nickel cobalt sulphide (Fd-3m, No. 227) by r²SCAN -> shear modulus G 60 GPa, Young's modulus 158 GPa
BeZn3Te4 (I-42m, No. 121) by DD-r2SCANH with spin-orbit coupling -> DD-r2SCANH minimum direct gap minus fundamental gap 0.02 eV
PbB2Se4 (Pmna, No. 53) by HSE06 -> theoretical bandgap energy 0.56 eV
GaCo4Fe2Si (R-3m, No. 166) by r²SCAN -> shear modulus G 117 GPa, Young's modulus 298 GPa
VMgO3 (P-1, No. 2) by r2SCAN+U -> formation energy -2.73 eV per atom
In4AgBa (Cmcm, No. 63) by r2SCAN+rVV10 -> theoretical bandgap energy 0.00 eV
Al2CuSe4 (I-42m, No. 121) by linear response in r2SCAN -> dimensionless e-ph coupling constant 0.259
Pu2AlSi2 (P4/mbm) by r²SCAN -> crystal density 9.29 g cm⁻³, energy above the convex hull of competing phases 0 meV atom⁻¹, energy of cohesion 4.48 eV per atom, DOS(EF) 0.72 per eV per atom
Ag2BaSiS4 (I222, No. 23) by r2SCAN+rVV10 -> formation energy -1.07 eV per atom
ordered MgSe0.5S0.5 (P-4m2, No. 115) by r²SCAN -> crystal density 2.71 g cm⁻³, energy above the convex hull of competing phases 26 meV atom⁻¹, energy of cohesion 3.77 eV per atom
CoMn5(1 0 0) (Cmmm, No. 65) by r²SCAN -> work function 4.45 eV
strontium monoaluminate (P21/m, No. 11) by r²SCAN -> theoretical bandgap energy 5.23 eV; vs lab value: SrAl2O4 (P21): band gap 6.5 eV
NiMgP4O12 (C2/c, No. 15) by r2SCAN+U -> total magnetic moment per atom 0.00 μB per atom
Rb2Ge2S5(1 3 0) (C2/c, No. 15) by r²SCAN -> specific surface energy 0.19 J/m²
ordered Sn0.75Ge0.25Te (R3m, No. 160) by Boltzmann equation in r2SCAN+rVV10 -> fractional contribution of intermode tunnelling to κph at T = 300 K from the phonon Boltzmann equation in r2SCAN 7.46 %, lattice thermal conductivity anisotropy ratio κ_max/κ_min at 300 K (BTE, r2SCAN) 1.05, κ_lat along the lowest-conductivity axis (T = 300 K, BTE, r²SCAN) 1.96 W/m-K, average frequency-normalised phonon linewidth at 300 K (Boltzmann transport, r2SCAN) 3.06 %, isotropically averaged lattice contribution to the thermal conductivity at 300 K (vdW-corrected r2SCAN) 2.02 W/m-K
GaMnNi2(1 1 2) (I4/mmm, No. 139) by r²SCAN -> work function 4.69 eV
ordered In0.5Al0.5N (Pna21, No. 33) by r2SCAN+rVV10 with independent particles and HSE06's gap, at 589 nm -> birefringence at 589 nm (if below the direct band gap) 0.067, n at 589 nm (for ħω < direct Eg) 2.36
LiBaB3S6 (Cc) by r2SCAN+rVV10 -> formation energy -1.06 eV per atom
RhMgSb (F-43m, No. 216) by r²SCAN -> root mean square Fermi velocity 7.87 10⁵ m/s, a-axis plasma energy ħω_p 6.72 eV, Drude plasma frequency for E ∥ b 6.72 eV, plasma frequency for light polarized along c 6.72 eV
Al2BeSiN4 (Pc, No. 7), temperature: 900, bands: hse06, carriers: holes, doping: 19 by strained cells' stresses (r2SCAN+rVV10) -> longitudinal elastic modulus (AMSET input) 425 GPa
Pb11Ta5O26 (C2/m) by r²SCAN -> total magnetic moment per atom 0.02 μB per atom
scheelite-type sodium rhenate(VII) by r²SCAN -> shear modulus G 16 GPa, Young's modulus 41 GPa
In2BiTe3(0 0 1) (Immm, No. 71) by r2SCAN+rVV10 -> work function 4.50 eV
ZnNi6Y12(2 1 1) (Im-3, No. 204) by r²SCAN -> specific surface energy 1.17 J/m²
Sc5Al2O2 (Imma) by r²SCAN -> line resistivity at 8 nm linewidth and 300 K (square cross-section, r2SCAN with any spin-orbit coupling correction) 95.9 μΩ-cm, Drude relaxation time at 300 K (r2SCAN, with any spin-orbit correction) 13.3 fs, phonon-limited resistivity at 77 K from the Ziman formula (r2SCAN, including any spin-orbit correction) 16.05 μΩ-cm, r2SCAN plasma energy including any spin-orbit correction 1.79 eV, temperature coefficient of resistivity (TCR) due to electron-phonon scattering at 300 K 0.382 % per K, maximum-to-minimum directional resistivity ratio from r2SCAN with any spin-orbit coupling correction 3.65
half-Heusler ScPtSb (F-43m) by r²SCAN -> crystal density 9.38 g cm⁻³, energy above the convex hull of competing phases -265 meV atom⁻¹, energy of cohesion 5.37 eV per atom
Cu2SrGeSe4 (Ama2, No. 40) by r²SCAN -> bulk modulus 47 GPa
NiAsO3 (P-31m, No. 162) by r2SCAN+U with independent particles and r2SCAN+U's gap, where absorption reaches 1 per μm (remark: by direct transitions alone, 0.68 eV above the indirect gap) -> photon energy at which the absorption coefficient reaches 1 μm⁻¹ 3.09 eV
W2CuYO8 (P2/c, No. 13) by r²SCAN -> inverse absorption coefficient α⁻¹ at 30.4 nm from time-dependent density functional theory 14.5 nm, inverse absorption coefficient α⁻¹ at 58.4 nm from time-dependent density functional theory 9.0 nm, reflectance at a wavelength of 30.4 nm from time-dependent density functional theory 1.35 %, reflectance at a wavelength of 58.4 nm from time-dependent density functional theory 7.02 %
ordered Zr0.75Ti0.25O2(1 1 0) (I-42m, No. 121) by r2SCAN+rVV10 -> specific surface energy 1.82 J/m²
rock-salt lead monoselenide (Fm-3m, No. 225) by HSE06 -> volume 29.4 Å^3/atom; vs lab value: volume 28.71 Å³/atom (diffraction)
CeBaN2 (P63/mmc, No. 194) by full matrix elements in PBEsol, on HSE06's bands -> full-matrix-element electron mobility 95 cm² V⁻¹ s⁻¹, μp (full-matrix-element calculation) 58 cm² V⁻¹ s⁻¹